DFT results

tetragonal GeO₅W [I4mm] by DFT (PBE) → volume 16.8 Å³/atom
hexagonal GaInO₆Y₂ [P6̄m2], -0.5% biaxial strain parallel to (101̄0) by DFT (PBEsol) → volume 13.1 Å³/atom
CdZnTe2 [P3m1], +1.6% uniaxial strain along [1-100] by bond-order (force field) → volume 30.8 Å³/atom
orthorhombic perovskite scandium orthoaluminate by DFT (PBEsol) → volume 9.3 Å³/atom; vs experiment: volume 9.30 Å³/atom (diffraction)
orthorhombic Ga₂S₃ (digallium trisulfide) [Imm2] by WC → volume 21.2 Å³/atom; vs experiment: Ga2S3 (Cc): volume 21.34 Å³/atom (294 K, diffraction)
SrCaTi2O6 [P4/mmm], at 5 GPa by rigid-ion Morse (force field) → volume 11.4 Å³/atom
orthorhombic F₁₂K₂SnW [Cmmm] by DFT-LDA → volume 15.5 Å³/atom
monoclinic Li₂TeO₃ (lithium tellurite) [Cc], -1% biaxial strain parallel to (100) by DFT-LDA → volume 11.6 Å³/atom; vs experiment: unstrained Li2TeO3 (C2/m): volume 27.53 Å³/atom (diffraction)
monoclinic NbScSe₈Sr₄ [C2/m] by DFT (PBEsol) → volume 28.2 Å³/atom
In3Al2P5 [I-4m2] by LAK → volume 24.2 Å³/atom
rock-salt lead monoselenide [Fm3̄m] by SevenNet-0 (machine-learned potential) → volume 30.1 Å³/atom; vs experiment: volume 28.71 Å³/atom (diffraction)
tetragonal PdPtW₆ [P4/mmm] by EAM (force field) → volume 17.4 Å³/atom